Computed values

β-ClCu, (11-20) surface, 5.6-Å-thick slab | RPBE | IP 5.44 eV
AgCu2Sn in P-6m2, Ge incorporated on the Sn sublattice (GeSn), 1 of 8 replaced | r²SCAN | lattice parameter along the a axis 4.070 Å | cell length c 4.887 Å | average distance from the dopant site to its 6 nearest neighbors 2.502 Å | volume change per atom -1.288 %
TiFeSb in F-43m | RPBE | average DOS within approximately ±0.4 eV of the Fermi level 0.864 states/eV per atom | spin polarization near the Fermi level -62.85 % | largest local spin magnetic moment μ_spin 1.304 μ_B
greenockite (CdS), (11-20) surface, 10.5-Å-thick slab | PBE | surface energy σ 0.32 J/m^2
CrCsP2Te7 in C2 | PBE | E_f -0.13 eV atom⁻¹
AsClMgZn in P3m1 | PBE+D3(BJ) | E_f -0.69 eV atom⁻¹
Ga2TeSe in P3m1 | revPBE+D3(BJ) | me* 0.09 m_e
Ge3O8Ti in Immm | PBE | density 5.439 g/cm3 | nearest-neighbor distance averaged over all atoms 1.911 Å | lattice parameter along the a axis 5.868 Å | cell length b 6.384 Å | cell length c 6.418 Å | Ge–neighbour distance averaged over the 6 closest atoms 1.925 Å
CdSe2Zn in P3m1, (11-20) surface, 8.3-Å-thick slab | PBEsol | EA 4.08 eV
B4C4CaPb in I422, (100) surface, 10.8-Å-thick slab | HSE06@PBE | computed bandgap energy 1.04 eV
AlO6PbScSn in R3 | mBJ | hole eff. mass (directional harmonic avg.) 2.109 m_e
In3N4Y in Pm-3m | r²SCAN | average volume per atom 13.2 Å^3/atom
SnPt2SSe5 in Cm | vdW-DF-cx (remark: doubtful) | average DOS within approximately ±0.2 eV of the Fermi level 0.074 states/eV per atom
1T-HfS2 in P-3m1, sheet, 2 ML | r2SCAN+D3(BJ) | nearest-neighbor distance averaged over all atoms 2.536 Å | separation of the outermost nuclei along the surface normal 8.766 Å | mean interlayer d-spacing 5.898 Å
B1 FRb | HSE06@PBE | computed bandgap energy 7.56 eV [experiment: band gap = 10.3 eV]
BInP2 in R3m, (11-20) surface, 3.7-Å-thick slab | PET-MAD-S 1.6 (machine-learned potential) | surface energy σ 0.24 J/m^2
Sr, (10-10) film, approx. thickness 11 Å, Pb instead of the outermost Sr | vdW-DF-cx (remark: doubtful: the average over energy may be far from the value at the Fermi level itself, and can even change the other way) | average DOS within approximately ±0.2 eV of the Fermi level 1.129 states/eV per atom
beta-Ga2O3, (100) surface, 6.1-Å-thick slab | PBE0@PBE | EA 4.30 eV [experiment: electron affinity = 4 eV (single crystal, (100) face, photoemission spectroscopy)]
GeSeSn3Te3 in R3m | PET-OMat-S (machine-learned potential) | E_f -0.27 eV atom⁻¹
Sc4Y3N7 in C2/m, Ca substituting for Sc (site 1 of 2), 1 in 12 | PBEsol | computed electronic gap between occupied and empty levels 0.000 eV
C2NbZr in R-3m, neutral C self-interstitial (C_i), pure-element reservoirs, 28-atom supercell | PET-MAD-S 1.6 (machine-learned potential) | formation enthalpy 4.15 eV
CGeSi4 in Imm2, (010) surface, 3.6-Å-thick slab | PBEsol | IP 4.40 eV
SiS2 in P21/c | B3LYP | computed largest eigenvalue gap in the neighborhood of the Fermi level 4.413 eV | computed electronic gap between occupied and empty levels 4.413 eV
GeSb2Te4 in R-3m, Ga substituting for Ge, 1 in 4 | PBEsol | substitutional energy -0.26 eV